Y2Co5P2 in P4/mmm
functional: r2SCAN
crystal density: 7.074 g/cc
average nearest-neighbour interatomic distance: 2.367 angstrom
lattice parameter a: 3.873 angstrom
unit-cell parameter c: 8.362 angstrom
avg. 1NN shell distance (Co site): 2.534 angstrom

tetragonal Ti<sub>3</sub>Fe<sub>2</sub>Ag in P4/mmm, No. 123
functional: OFR2
average DOS within approximately ±0.2 eV of the Fermi level: 0.690 states/eV per atom

trigonal CaTiN<sub>2</sub> in P3m1, No. 156
functional: DD-r²SCANH
calculated minimum direct band gap: 3.120 eV

trigonal ReWS<sub>3</sub>Se in P3m1, No. 156
functional: r²SCAN+D3(BJ)
ΔE<sub>f</sub>: -0.6 eV per atom

orthorhombic Ga<sub>5</sub>Al<sub>3</sub>P<sub>8</sub> in Amm2, No. 38
functional: HSE06
volume per atom: 20 Å3/atom

rhombohedral FeCoPt<sub>5</sub> in R3m, No. 160, uniaxial strain ∥ [0001]: +1.5%
functional: PBEsol
average DOS within approximately ±0.2 eV of the Fermi level: 0.990 states/eV per atom
spin polarisation in the vicinity of the Fermi level: -23.24 %
max. atomic spin moment m<sub>s</sub>: 2.932 μ_B
energy difference ΔE with respect to the unstrained lattice: 2.772 meV per atom
uniaxial stress σ (positive in tension): 4.444 GPa

orthorhombic Hf<sub>4</sub>Ti<sub>2</sub>SiGe<sub>3</sub> in Amm2, No. 38, uniaxial strain ∥ [100]: +1.2%
functional: PBEsol
average DOS within approximately ±0.2 eV of the Fermi level: 0.877 states/eV per atom
energy difference ΔE with respect to the unstrained lattice: 1.433 meV per atom
uniaxial stress σ (positive in tension): 2.078 GPa

cubic Mg<sub>2</sub>Y<sub>6</sub>N in Fm-3m, No. 225, ε<sub>biax</sub> = -2.4% in the (001) plane, all other strains zero
functional: r²SCAN+SOC
average DOS within approximately ±0.2 eV of the Fermi level: 0.812 states/eV per atom
energy difference ΔE with respect to the unstrained lattice: 13.02 meV per atom
mean in-plane normal stress in the tension-positive convention: -3.327 GPa

NiMn2NbO6 in P1
functional: r2SCAN
bulk modulus B: 171 GPa

rhombohedral CsLuCl<sub>2</sub>Br<sub>2</sub> in R3m, No. 160
functional: rev-vdW-DF2
effective mass of electrons: 0.34 m_0

Ag2NiAl4 in R-3m
functional: LDA
average DOS within approximately ±0.2 eV of the Fermi level: 0.276 states/eV per atom

tetragonal YAu<sub>4</sub>Hg<sub>2</sub> in I4/mmm, No. 139
functional: r2SCAN
average DOS within approximately ±0.2 eV of the Fermi level: 0.383 states/eV per atom

D03 Mn<sub>3</sub>Ge
functional: r2SCAN
remark: doubtful
ΔE<sub>f</sub>: 0.0 eV per atom

triclinic Cu<sub>3</sub>AgPb<sub>2</sub>Te<sub>6</sub> in P1, No. 1
functional: PBEsol
volume per atom: 30 Å3/atom

alpha-tin(II) oxide, uniaxial strain ∥ [110]: +1.2%
functional: LDA
volume per atom: 17 Å3/atom
measured: unstrained SnO (P4/nmm): volume 17.48 Å³/atom (diffraction)

orthorhombic Y<sub>2</sub>Ir<sub>2</sub>Co in Immm, No. 71, under 15 GPa pressure
functional: PBEsol+SOC
average DOS within approximately ±0.2 eV of the Fermi level: 0.951 states/eV per atom
max. atomic spin moment m<sub>s</sub>: 0.848 μ_B
maximum absolute m<sub>orb</sub> over all atomic sites: 0.097 μ_B

monoclinic La<sub>6</sub>P<sub>2</sub>SbAs<sub>3</sub> in Cm, No. 8
functional: PET-OMat-S (machine-learned potential)
remark: without LO-TO splitting
highest optical phonon frequency at Γ: 231 cm^-1

tetragonal TaW<sub>5</sub>Mo<sub>4</sub> in P4/mmm, No. 123, (001) in-plane biaxial strain of +3%
functional: r2SCAN
lattice parameter a: 3.269 angstrom
unit-cell parameter c: 15.58 angstrom
crystal density: 14.80 g/cc
average nearest-neighbour interatomic distance: 2.779 angstrom
smallest first-neighbour distance of tungsten: 2.770 angstrom
longest W bond length in the first coordination shell: 2.819 angstrom

orthorhombic Ba<sub>2</sub>PdS in Imma, No. 74
functional: HSE06
volume per atom: 34 Å3/atom

cubic CrTl in Fd-3m, No. 227
functional: r2SCAN
calculated energy band gap: 0.0 eV

trigonal Cd<sub>6</sub>S<sub>2</sub>SeTe<sub>3</sub> in P3m1, No. 156
functional: PBEsol
volume per atom: 30 Å3/atom

tetragonal Ta<sub>3</sub>MoC<sub>4</sub> in I4/mmm, No. 139
functional: rVV10
remark: doubtful: it includes the strain energy of another functional's geometry
ΔE<sub>f</sub>: -0.4 eV per atom

rhombohedral NbCo<sub>3</sub>Si<sub>4</sub> in R3, No. 146
functional: BLYP
volume per atom: 13 Å3/atom

trigonal Sb<sub>4</sub>TeSe<sub>3</sub>I<sub>4</sub> in P3m1, No. 156
functional: HSE06+D3
calculated energy band gap: 1.5 eV